When the V-Rh-Zn compound VRhZn in P4/nmm is calculated with r2SCAN meta-GGA, the calculated bandgap is 0.00 eV. We ran HSE06 hybrid DFT on Ag3Te2 (silver telluride) in P-3m1 (remark: without LO-TO splitting) and found that its maximum zone-center phonon frequency (no LO-TO splitting) is 122 cm⁻¹. When AlSiO3 in P-31m is calculated with LAK, the conduction-band effective mass is 2.35 m_e. When TlNbO3 (thallium niobium oxide) in R3m is calculated with HSE06 hybrid DFT, the calculated bandgap is 2.36 eV. We ran DFT (PBEsol) on the Sr-Ca-Ga compound SrCaGa2 in Amm2 and found that its volume per atom is 27.2 Å³ per atom. As measured, unstrained InSe (P-6m2) has a band gap of 1.31 eV (4 K, near-band-edge photoluminescence peak). We ran HSE06+D3 on epsilon-InSe (+0.8% axial strain in the [0001] direction) and found that its calculated bandgap is 1.28 eV. When Rb2MoOBr5 in I4mm (at the lattice parameters of Cs2MoOBr5) is calculated with DD-PBE0, the calculated bandgap is 3.98 eV. When Li3IrO4 in Cmmm is calculated with DFT (PBEsol) (remark: not the ground state), the enthalpy of formation is -1.53 eV per atom. We ran DFT (PBEsol) on LaGaOSe2 in Aem2 and found that its lowest q = 0 optical phonon frequency ν_opt (minus sign if imaginary) is -110.0 cm⁻¹. In the lab, unstrained Si3N4 (amorphous) shows a static permittivity of 7.5. When gamma-Si3N4 in Fd-3m (+5.4% shear strain between [001] and [110]) is calculated with r2SCAN+D3(BJ), the static dielectric constant ε_0 is 11.9. We ran DFT-LDA on NbCoSi in P4/nmm and found that its density of states N(E) averaged over approximately E_F ± 0.2 eV is 0.444 states/eV per atom. We ran MACE-MPA-0 (machine-learned potential) on SrLaRu in Cmcm and found that its volume per atom is 32.7 Å³ per atom. We ran HSE06 hybrid DFT on Pb2Zn2Se3Te in R3m (at the lattice parameters of Cd2Zn2Se3Te) and found that its calculated direct band gap is 1.448 eV. When Bi4Sb2S3 in P-3m1 ((0001) biaxial strain, ε = +1.5%) is calculated with DFT-LDA, the ΔE vs. the undeformed cell is 3.411 meV/atom and the mean in-plane stress (negative in compression) is 1.417 GPa. When PdAgO2 (palladium silver oxide) in Pmmm ((001) biaxial strain, ε = +1%) is calculated with BEEF-vdW (remark: without LO-TO splitting), the maximum zone-center phonon frequency (no LO-TO splitting) is 502 cm⁻¹. We ran DFT (PBEsol) on VZnAl2 in I-4m2 and found that its calculated bandgap is 0.00 eV. When NaK2I3 in P-3m1 is calculated with DFT (PBEsol), the lowest q = 0 optical phonon frequency ν_opt (minus sign if imaginary) is 42.30 cm⁻¹, the ⟨ε_∞⟩ is 3.119, the mean long-wavelength refractive index is 1.766 and the birefringence Δn (n_e − n_o) is -0.001. When AcAgOSe in P4/nmm is calculated with DFT-LDA (remark: doubtful), the static dielectric constant ε_0 is 19.0. When Sr2AuN (strontium gold nitride) in R3m is calculated with HSE06 hybrid DFT, the enthalpy of formation is -0.58 eV per atom. When Be3ZnCd2S4Se2 in P1 is calculated with HSE06 hybrid DFT, the hole conductivity effective mass (directional harmonic mean) is 0.430 m_e, the G_VRH is 36.37 GPa, the polycrystalline Young's modulus (Hill) is 93.86 GPa, the maximum zone-centre vibrational frequency of the computational cell is 565.5 cm⁻¹, the excess enthalpy over a mechanical mixture of Cmc21 Be2CdS2Se and Cmc21 Zn2CdS2Se is 8.159 meV/atom and the ν_VRH is 0.290. We ran DFT (PBEsol) on Zn7P (zinc phosphide) in Fm-3m (remark: without LO-TO splitting) and found that its maximum zone-center phonon frequency (no LO-TO splitting) is 194 cm⁻¹. When ZrMg5 in P2/m is calculated with MACE-MPA-0 (machine-learned potential), the volume per atom is 22.4 Å³ per atom. When NaRbTe (sodium rubidium telluride) in P-62m is calculated with N12, the conduction-band effective mass is 0.19 m_e. We ran r2SCAN meta-GGA on BaAlGaSe4 (barium aluminum gallium selenide) in Ama2 (remark: without LO-TO splitting) and found that its maximum zone-center phonon frequency (no LO-TO splitting) is 393 cm⁻¹.